compound	space group	theory	remark	result	experimental value
rubidium indium sulfide (RbInS2)	C2/c, No. 15	BLYP	-	cell parameter a 11.572 Å; cell length b 11.572 Å; c lattice constant 16.112 Å; unit cell parameter beta 100.41 degrees	a = 11.065, b = 11.064, c = 15.58 Å (single crystal, 153 K, single-crystal X-ray diffraction, on the paper's own axes)
SSeZr	P3m1, No. 156	BEEF-vdW	-	cell parameter a 3.754 Å; c lattice constant 6.489 Å	-
chromium nitride (Cr2N)	P-31m, No. 162	DFT-PBEsol	-	cell parameter a 4.721 Å; c lattice constant 4.355 Å	a = 4.796, c = 4.47 Å (hexagonal)
monoclinic NiP2	C2/c	r²SCAN+D3	D3 may have made this false	cell parameter a 6.381 Å; cell length b 5.558 Å; c lattice constant 5.575 Å; unit cell parameter beta 119.34 degrees	a = 6.374, b = 5.616, c = 5.629 Å (single crystal, 100 K, single-crystal X-ray diffraction, on the paper's own axes)